DFT results

[DFT (PBE)] LaZnSbS (space group P4/nmm), ε_biax = -1.5% in the (100) plane: volume = 25.4 Å³/atom
[PET-OMat-S (machine-learned potential)] δ-AuSn (space group P63/mmc): volume = 23.9 Å³/atom; vs experimental value: volume = 22.35 Å³/atom (diffraction)
[PET-MAD-S 1.6 (machine-learned potential)] YGa3Al2N6 (space group P3m1): volume = 12.1 Å³/atom
[PET-OMat-S (machine-learned potential)] MnPtIn (space group P6_3/mmc): volume = 17.5 Å³/atom
[CHGNet 0.3.0 (machine-learned potential)] Cd2Ta2O7 (space group Fd-3m), +1.5% biaxial strain in the (001) plane: volume = 13.4 Å³/atom; vs experimental value: unstrained Cd2Ta2O7 (Fd-3m): volume = 12.71 Å³/atom (diffraction)
[PBE+D3(BJ)] ZrPtS4 (space group P2/m), -1.5% strain applied along the [010] axis: volume = 19.5 Å³/atom
[DFT (PBEsol)] RbCuScN2 (space group P-4m2) (remark: doubtful): volume = 18.2 Å³/atom
[PET-OMAD-S (machine-learned potential)] Mg4SnGeSi2N8 (space group P1), +2.25% strain applied along the [100] axis: volume = 11.8 Å³/atom
[DFT (PBEsol)] ZnGeSi2N4 (space group I-4), -1% strain applied along the [001] axis: volume = 11.1 Å³/atom
[GFN1-xTB (tight binding)] In2GaAlN4 (space group Pm), ε_biax = +2% in the (010) plane: volume = 15.1 Å³/atom
[DFT (PBEsol)] Pt2AgZn (space group Pmmm), +2% biaxial strain in the (100) plane: volume = 15.2 Å³/atom
[DFT (LDA)] Ba2CdTeS6 (space group I4/m), at 3 GPa: volume = 24.2 Å³/atom
[PET-MAD-S 1.6 (machine-learned potential)] thortveitite-type cadmium pyrovanadate: volume = 14.0 Å³/atom; vs experimental value: Cd2V2O7 (P-1): volume = 12.79 Å³/atom (296 K, diffraction)
[vdW-DF] Ga4PAs2Sb (space group Pmm2): volume = 26.2 Å³/atom
[PET-OMat-S (machine-learned potential)] FeNbO2S2 (space group Pm), at 8 GPa: volume = 13.5 Å³/atom
[DFT (PBE)] La2TiFeO6 (space group Fm-3m): volume = 12.4 Å³/atom